TaWGeSi₃ (Cm, no. 8); r2SCAN meta-GGA; mass density 10.06 g/cc; average nearest-neighbor distance ⟨dNN⟩ 2.637 Å; lattice parameter a 8.673 Å; b-axis length 3.269 Å; c-axis lattice parameter 6.552 Å; β angle of the conventional unit cell 112.0 °
paraelectric antimony sulfoiodide (Pnma, no. 62); vdW-DF-cx; atomic volume 28.2 A^3/atom; vs observed: volume = 29.73 Å³/atom (diffraction)